We ran DFT (PBEsol) on IrNbPb2O6 in No. 225 (lattice fixed to that of Ba2NbIrO6) and found that its theoretical band gap Eg is 0.59 eV. When Ag2Pt5Zr in No. 139 is calculated with DFT (r2SCAN), the volume per atom is 16.3 Å³/atom. We ran rVV10 on AgSb2F12 in P-1 (+0.8% biaxial strain in the (001) plane) (remark: doubtful: the average over energy may be far from the value at the Fermi level itself, and can even change the other way) and found that its DOS within ~0.4 eV of EF is 0.263 states/eV per atom. We ran DFT (r2SCAN) on InAuAs2 in C2/m (+1.6% biaxial strain in the (001) plane, other dimensions held) and found that its DOS within ~0.2 eV of EF is 0.229 states/eV per atom, its mean carrier speed at the Fermi energy is 8.898 10⁵ m/s, its strain energy Es is 5.534 meV atom⁻¹ and its average in-plane stress (σxx + σyy)/2 (tensile > 0) is 2.460 GPa. We ran hybrid DFT (HSE06) on stannite Cu2ZnGeSe4 in I-42m (+1% uniaxial strain along [110]) and found that its theoretical band gap Eg is 0.84 eV. As measured, unstrained Cu2ZnGeSe4 (tetragonal) has a band gap of 1.63 eV. When SnHgAg2STe3 in No. 8 (+0.8% (010) biaxial strain) is calculated with PBEsol0, the theoretical band gap Eg is 0.91 eV. When Sr4Hf4O11 in Amm2 (on the lattice of Sr4Ti4O11) is calculated with DFT (r2SCAN), the reflectivity R(λ = 589 nm) is 12.66 %, the refractive index at a wavelength of 589 nm is 2.063, the extinction coefficient at 589 nm is 0.255, the refractive index at a wavelength of 193 nm is 2.528 and the extinction coefficient at 193 nm is 0.635. When V3TaGe8 in No. 71 is calculated with PET-OMat-S (machine-learned potential) (remark: without LO-TO splitting), the highest optical phonon frequency at Γ is 254 cm-1. When ZnZrPd2 in P63/mmc is calculated with PET-OMAD-S (machine-learned potential), the volume per atom is 16.6 Å³/atom. When rock-salt zinc monosulfide is calculated with EV93 (remark: doubtful: the gap is so narrow that the bands may be crossed or inverted), the theoretical minimum direct energy gap is 2.670 eV. Experimentally, ZnS (β, zincblende, F-43m) has a band gap of 3.84 eV. When Al2Ta2Ti in No. 127 (lattice fixed to that of TiMo2Al2) is calculated with DFT (PBEsol), the C33 is 308.4 GPa, the C44 is 177.1 GPa, the Voigt-Reuss-Hill Poisson ratio ν_VRH is 0.257, the polycrystalline longitudinal elastic wave velocity vl is 6.221 km s⁻¹, the polycrystalline transverse sound velocity is 3.558 km s⁻¹ and the θD from the mean sound velocity is 474.7 K. We ran MACE-MPA-0 (machine-learned potential) on TiMoVO6 in P-31c and found that its G_Hill is 61.07 GPa, its Hill-averaged Young's modulus is 165.2 GPa, its C11 is 275.5 GPa, its C12 is 181.9 GPa, its C13 is 136.6 GPa and its C33 is 239.0 GPa. When MgCd3S2Se2 in No. 65 (uniaxially strained by +1% along [010]) is calculated with hybrid DFT (HSE06), the theoretical band gap Eg is 0.51 eV. We ran PET-OMAD-S (machine-learned potential) on dolomite (MgCaC2O6) (uniaxially strained by +1.6% along [11-20]) and found that its volume per atom is 10.7 Å³/atom. When unstrained MgCaC2O6 (R-3) is measured, the volume is 10.69 Å³/atom (diffraction). When Ga6AsP5 in No. 21 (uniaxially strained by -0.8% along [010]) is calculated with GFN1-xTB (tight binding), the strain energy Es is 0.312 meV atom⁻¹ and the σ_uniaxial (tensile > 0) is -0.547 GPa. When ilmenite nickel titanium trioxide is calculated with DFT (r2SCAN), the volume per atom is 10.0 Å³/atom. In experiments on it, the volume is 10.08 Å³/atom (diffraction). When CaRb2Br4 in No. 139 is calculated with hybrid DFT (HSE06), the CBM effective mass is 0.39 mₑ. We ran DFT (PBEsol) on Ti2AgLi3Cs4Te8 in No. 5 and found that its CBM effective mass is 1.89 mₑ. When NbTiCrN3 in No. 107 is calculated with SevenNet-0 (machine-learned potential) (remark: not the ground state; without LO-TO splitting), the highest optical phonon frequency at Γ is 535 cm-1. When CdHgS2 in R3m is calculated with hybrid DFT (HSE06), the a-axis lattice constant is 4.178 Å, the lattice parameter c is 20.42 Å, the D_calc is 6.086 g cm⁻³, the average distance from each atom to its closest neighbor is 2.554 Å, the min. S–1NN distance is 2.549 Å and the longest S bond length in the first coordination shell is 2.563 Å. When GaIn6P7 in No. 146 is calculated with DFT (PBEsol), the bulk modulus K is 69 GPa. We ran hybrid DFT (HSE06) on PtMnLaGe2 in No. 119 (-3% (001) biaxial strain, out-of-plane dimension fixed) and found that its magnetic moment is 0.00 μB per atom. We ran DFT (PBEsol) on YCaSe2 in No. 74 and found that its enthalpy of formation is -1.94 eV per atom. We ran PET-OMat-S (machine-learned potential) on Ga2Cu3Pt3 in No. 47 (lattice fixed to that of Ag3Cu3Ga2) and found that its G_Hill is 29.97 GPa, its Hill-averaged Young's modulus is 82.61 GPa, its Voigt-Reuss-Hill Poisson ratio ν_VRH is 0.378, its polycrystalline longitudinal elastic wave velocity vl is 3.488 km s⁻¹, its polycrystalline transverse sound velocity is 1.543 km s⁻¹ and its θD from the mean sound velocity is 209.8 K. We ran SCAN on Cu3AsS3Se in Ama2 (remark: doubtful: it includes the strain energy of another functional's geometry) and found that its energy relative to the Cm ordering is 2.986 meV atom⁻¹. When UWN4 in P4/mmm is calculated with SevenNet-l3i5 (machine-learned potential), the lowest optical phonon frequency at Γ (imaginary shown as negative) is -212.6 cm-1. When iron diboride in No. 191 is calculated with AM05, the magnetic moment is 0.20 μB per atom. When Sn2MnSe3S3 in Cm is calculated with r²SCAN+rVV10, the largest on-site spin moment is 3.357 μB. We ran DFT (r2SCAN) on Cd2MgSSe2 in No. 8 and found that its enthalpy of formation is -1.03 eV per atom. We ran SG4 on NbZnAgO4 in No. 82 (+1.5% (001) biaxial strain, out-of-plane dimension fixed) and found that its strain energy Es is 1.833 meV atom⁻¹ and its average in-plane stress (σxx + σyy)/2 (tensile > 0) is 1.508 GPa. We ran DFT (r2SCAN) on triiron tetraselenide in No. 176 (lattice fixed to that of Ti3Se4) and found that its magnetic moment is 1.26 μB per atom. In the lab, unstrained Fe3Se4 (C2/m) shows a saturation moment per atom of 0.09857 μB (experimental value quoted from Adachi 1961). When Ge6SiC in No. 156 is calculated with DFT (PBEsol), the DOS within ~0.2 eV of EF is 0.098 states/eV per atom.